Simulation summary

Crystal, Space group, System, Method, Remark, Result, measured
demicheleite-(Cl) (BiSCl), Pnma, "neutral Bi interstitial, 24-atom cell", optB88-vdW, -, calculated largest energy gap near the Fermi level 1.071 eV; calculated highest occupied to lowest unoccupied eigenvalue gap 0.000 eV, undoped BiSCl (Pnma): band gap = 1.9 eV (powder)
Cs2SeF2Cl4, "I4/mmm, no. 139", "bismuth on the selenium site (Bi_Se), 1 in every 4 substituted", LDA, "doubtful: the moment doesn't fit the electron count, so bands are partly filled on this k-mesh", calculated largest energy gap near the Fermi level 2.063 eV; calculated highest occupied to lowest unoccupied eigenvalue gap 0.049 eV, -
Ba3W2O9, "R-3c, no. 167", "lutetium on the barium site (Lu_Ba), 1 in every 6 substituted", vdW-DF2, -, calculated largest energy gap near the Fermi level 3.331 eV; calculated highest occupied to lowest unoccupied eigenvalue gap 0.211 eV, -
ZnIn2S2Se2, P1, "P substituting for S (site 2 of 2), 1 in 10", GW (G0W0@r²SCAN), -, calculated largest energy gap near the Fermi level 1.337 eV; calculated highest occupied to lowest unoccupied eigenvalue gap 1.337 eV, -
Mg2HfTiN4, P2/m, "Zr substituting for Hf, 1 in 4", SG4, -, calculated largest energy gap near the Fermi level 0.538 eV; calculated highest occupied to lowest unoccupied eigenvalue gap 0.538 eV, -
Mg3Cd3Se4Te2, "P1, no. 1", -, HSE06, -, calculated largest energy gap near the Fermi level 1.794 eV; calculated highest occupied to lowest unoccupied eigenvalue gap 1.794 eV, -
Rb2InBiBr6, R3, "Sr substituting for Rb (site 1 of 2), 1 in 6", PBEsol, "doubtful: the moment doesn't fit the electron count, so bands are partly filled on this k-mesh", calculated largest energy gap near the Fermi level 1.232 eV; calculated highest occupied to lowest unoccupied eigenvalue gap 0.000 eV, -
rocksalt BaO, -, "phosphorus on the oxygen site (P_O), 1 in every 16 substituted", HSE06, -, calculated largest energy gap near the Fermi level 1.997 eV; calculated highest occupied to lowest unoccupied eigenvalue gap 0.000 eV; total spin moment per cell 1 μB; highest spin magnetic moment among all atomic sites 0.330 μB, undoped BaO (Fm-3m): band gap = 3.9 eV